DFT results

Experiment gives Co2MnGa (Fm-3m) a saturation moment per atom of 1 μB (L21 full Heusler, single crystal, SQUID magnetometry). Within PW91, Heusler Co2MnGa (Fm-3m) is found to have a net magnetic moment μ of 1.03 μB per atom.
cubic CaSO4 (F-43m) (uniaxial ε_[111] = +2%, ε⊥ = 0) was studied in DFT (PBE), where its mean nearest-neighbour (NN) spacing equals 1.610 angstrom, its shortest bond length from O to its first coordination sphere equals 1.486 angstrom and its maximum first-shell O–neighbour separation r_max equals 1.487 angstrom.
Within r2SCAN meta-GGA, monoclinic ZrHfN2O (Cm) (biaxial ε∥ = +4.5%, (010) plane) is found to have a maximum first-shell Hf–neighbour separation r_max of 2.394 angstrom and an out-of-plane strain ε⊥ for the (010) orientation of -2.441 %.
In the lab, CrN (Fm-3m) shows a volume of 8.92 Å³/atom (diffraction). CrN (I4/mmm) was studied in DFT (PBEsol), where its volume equals 8.4 Å³ per atom.
monoclinic CrPbSi (C2) was studied in SCAN, where its net magnetic moment μ equals 0.98 μB per atom.
trigonal SnHfS4 (P-3m1) was studied in PBE+D3(BJ), where its volume equals 22.1 Å³ per atom.
When unstrained LaAs (Fm-3m) is measured, the volume is 29.09 Å³/atom (diffraction). Within PBE+D3(BJ), B1 LaAs (biaxial ε∥ = -3.6%, (001) plane) is found to have a volume of 27.0 Å³ per atom.
cubic YHF (F-43m) (in the ScHF lattice) was studied in DFT (PBE) (remark: without LO-TO splitting), where its maximum zone-center phonon frequency (no LO-TO splitting) equals 1154 1/cm.
Within DFT (PBEsol), Hf2N2S (P63/mmc) (-4.5% biaxial strain in the (0001) plane, other dimensions held) is found to have an effective mass of electrons of 0.39 m0.
Cd4SnSeTe4 (P4mm) was studied in rev-vdW-DF2 (remark: doubtful: the cell's symmetry or starting geometry may have kept it from a lower structure), where its volume equals 26.2 Å³ per atom.
Experimentally, NbF5 (monoclinic, C2/m) has a density of 3.54 g/cm³ (calculated from X-ray cell). tetragonal NbF5 (I4/m) was studied in r²SCAN+D3(BJ), where its unit-cell edge length c equals 4.057 angstrom, its mass density equals 3.800 g/cm3 and its mean nearest-neighbour (NN) spacing equals 1.890 angstrom.
rhombohedral ordered Hg0.4Zn0.6S0.8Se0.2 (R3m) was studied in PET-OMAD-S (machine-learned potential), where its Hill-averaged shear modulus GH equals 23.66 GPa, its modulus of elasticity (Hill average) equals 63.26 GPa, its elastic constant C11 equals 93.47 GPa, its elastic constant C12 equals 49.78 GPa, its elastic constant C13 equals 43.55 GPa and its elastic constant C33 equals 124.2 GPa.
Experimentally, FeCo (Pm-3m) has a volume of 11.66 Å³/atom (diffraction). Within DFT (PBEsol), B2 FeCo is found to have a volume of 11.0 Å³ per atom.
tetragonal ordered PbS0.2Te0.8 (I4/mmm) was studied in HSE06 hybrid DFT, where its theoretical band gap equals 0.89 eV.
Within DFT (PBE), rhombohedral GeS (R3m) is found to have a Hill-averaged shear modulus GH of 25.98 GPa, a modulus of elasticity (Hill average) of 63.09 GPa, an elastic constant C11 of 101.8 GPa, an elastic constant C12 of 28.90 GPa and an elastic constant C13 of 23.25 GPa.
Within vdW-DF-cx, TiNbRu4IrAl3 (Amm2) (-2.25% biaxial strain in the (100) plane, other dimensions held) is found to have a theoretical band gap of 0.00 eV.